formula & space group & system & experiment & functional & remark & result \\
\hline
ordered CaCd0.5Zn0.5Se2 & Pmm2 & - & - & r2SCAN50 & - & onset of strong absorption (10 per μm) 5.275 eV; reflectance at 589 nm 10.91 %; refractive index at 589 nm 1.986; extinction coefficient at 589 nm 0.000; refractive index at 193 nm 2.854; extinction coefficient at 193 nm 0.468 \\
Bi2GaMgPd8Mn4 & C2/m & - & - & HSE & - & density of states within about 0.4 eV of the Fermi level 0.275 states/eV per atom; spin polarisation near the Fermi level -7.27 %; largest spin moment on one atom 4.506 μB \\
Zn2PdAgTi8 & I4/mmm & under uniaxial strain of -0.5% in the [001] direction & - & GGA-PBEsol & - & volume 16 Å³ per atom \\
La3GeN & Pm-3m & - & - & DFT-LDA & - & computed band gap 0.0 eV \\
Ag3P11 & Cm & -2% biaxial strain parallel to (100) & unstrained Ag3P11 (Cm): volume = 20.31 Å³/atom (diffraction) & GGA-PBEsol & - & volume 19 Å³ per atom \\
Zr3Sr2O8 & C2/m & at 12 GPa & - & r2SCAN+D3(BJ)-ATM & - & hole mass (harmonic mean over directions) 1.915 m_e \\
PdS5 & C2/m & - & - & HSE & - & computed band gap 1.0 eV \\
Rh3CaGe2 & P6/mmm & - & - & GGA-PBEsol & - & elastic constant C44 87.59 GPa; Poisson's ratio (Hill average) 0.276; longitudinal speed of sound in a polycrystal 5.691 km/s; transverse speed of sound in a polycrystal 3.167 km/s; elastic Debye temperature 410.2 K \\
CdPb4Te5 & C2/m & - & - & HSE & - & computed band gap 0.7 eV \\
W2S3Te & - & sheet & - & LDA (VWN) & - & mean electron effective mass 0.40 electron masses \\
Ge6O & P-31m & - & - & r2SCAN-L & - & volume 18 Å³ per atom \\
Kr & Fm-3m & at 4 GPa & - & rVV10 & - & volume 32 Å³ per atom \\
In3GaAl3P7 & R3m & - & - & PET-MAD-S 1.6 (machine-learned potential) & - & formation energy -0.5 eV per atom \\
C6H4F8N2O6 & P-1 & uniaxial [100] strain of -1.5%, laterally clamped & - & rVV10 & - & mean electron effective mass 6.58 electron masses \\
MnCeOTe2 & C2/m & - & - & GGA-PBEsol & - & net magnetic moment 0.9 μB per atom \\
Pd3C & P6_322 & - & - & r²SCAN & - & density of states within about 0.2 eV of the Fermi level 0.392 states/eV per atom \\
bismuth diselenide & C2/m & +0.75% biaxial strain parallel to (001) & - & PET-MAD-S 1.6+D3(BJ) (machine-learned potential) & - & volume 28 Å³ per atom \\
Al3Se4 & R-3m & on the lattice of In3Se4 & - & r²SCAN & - & density of states within about 0.2 eV of the Fermi level 0.180 states/eV per atom \\
KTlAu2I4 & I222 & -3.6% biaxial strain in the (010) plane & - & r²SCAN & - & volume 38 Å³ per atom \\
Al3MnZr3Si2 & P-62m & - & - & r2SCAN+rVV10 & - & formation energy -0.6 eV per atom \\
CoIrZr & Imma & -0.5% biaxial strain parallel to (010) & - & GGA-PBEsol & - & volume 15 Å³ per atom \\
RhW2Ta & Fm-3m & - & - & PET-OMat-S (machine-learned potential) & without LO-TO splitting & highest zone-center phonon frequency 182 cm⁻¹ \\
LuAgSe2 & P-421m & - & - & r²SCAN & - & elastic Debye temperature 231.2 K \\
La3YIn4 & P4/mmm & - & - & PET-OMat-S (machine-learned potential) & - & volume 30 Å³ per atom \\
CrBaLi2O4 & I-42m & - & - & OFR2 & - & volume 13 Å³ per atom \\
In4Na4Po3Te & Cm & - & - & r²SCAN & - & mean distance from the Na site to its 8 nearest neighbours 3.446 Å \\
Zn3BeMgSe5 & Imm2 & - & - & TASK & - & mean electron effective mass 0.21 electron masses \\
ZrSn2O4 & P4_2/mbc & - & - & HSE & - & formation energy -2.2 eV per atom \\
Au3Cu5Co2Fe2 & Cm & - & - & HISS & - & density of states within about 0.4 eV of the Fermi level 0.235 states/eV per atom; spin polarisation near the Fermi level -10.14 %; largest spin moment on one atom 3.433 μB \\
AgPt & R-3m & at 5 GPa & - & EAM (force field) & - & volume 15 Å³ per atom \\
Nb2C & P-3m1 & - & NbC0.5 (alloy, orthorhombic): band gap = 0 eV (a metal, no gap) & HSE & - & computed band gap 0.0 eV \\
Al2Zr2TeSe & P4mm & +2% biaxial strain in the (110) plane & - & r²SCAN & doubtful & refractive index at 589 nm 2.664 \\